hexagonal NaGeN (No. 186) / HSE06+D3 / calculated minimum direct band gap 3.41 eV / calculated Eg^SOC 2.75 eV / mass density 4.53 g/cm^3 / ΔE vs. competing phases 24 meV/atom
monoclinic PbZrO4 (No. 13) / HSE / calculated minimum direct band gap 3.45 eV
monoclinic Sr2Ti3O8 (No. 12) / HSE / calculated minimum direct band gap 4.66 eV
monoclinic Bi2MnScO6 (No. 15) / HSE / calculated minimum direct band gap 3.41 eV
tetragonal BeZnSn2As4 (No. 82) / HSE / calculated minimum direct band gap 1.15 eV / calculated Eg^SOC 1.03 eV
orthorhombic Cd3SeS2 (No. 36) / HSE / calculated minimum direct band gap 1.96 eV / calculated Eg^SOC 1.90 eV
PbGe2I6 (R-3m) / HSE / calculated minimum direct band gap 2.54 eV
monoclinic CrO2F2 (No. 14) / HSE / calculated minimum direct band gap 4.21 eV
tetragonal CsNaS (No. 129) / HSE / calculated minimum direct band gap 3.60 eV / calculated Eg^SOC 3.45 eV
tetragonal Ga2GeSe (No. 122) / HSE / calculated minimum direct band gap 1.19 eV / calculated Eg^SOC 1.08 eV
rhombohedral Al4C3 / HSE / calculated minimum direct band gap 2.90 eV / mass density 2.99 g/cm^3 / ΔE vs. competing phases -177 meV/atom; vs measured: density 2.95 g/cm³ (D71)
monoclinic Na6Si2Se7 (No. 15) / HSE / calculated minimum direct band gap 3.31 eV / calculated Eg^SOC 3.25 eV
chalcopyrite CdSiP2 / HSE / calculated minimum direct band gap 1.98 eV / calculated Eg^SOC 1.98 eV; vs measured: smallest direct gap 2.71 eV (chalcopyrite, 90 K, thermoreflectance), band gap 2.2 eV
tetragonal AgAlSnSe4 (No. 82) / HSE / calculated minimum direct band gap 2.10 eV / calculated Eg^SOC 1.99 eV; vs measured: AgAlSnSe4 (tetragonal): band gap 1.85 eV
monoclinic Li2MgGeO4 (No. 7) / HSE / calculated minimum direct band gap 5.87 eV / calculated Eg^SOC 5.87 eV; vs measured: Li2MgGeO4 (orthorhombic Pmn2_1, Pmn21): band gap 5.47 eV (powder, 300 K, diffuse reflectance spectroscopy)
orthorhombic BaAgScTe3 (No. 63) / r2SCANh / calculated minimum direct band gap 1.43 eV / calculated Eg^SOC 0.95 eV / mass density 6.03 g/cm^3 / ΔE vs. competing phases 25 meV/atom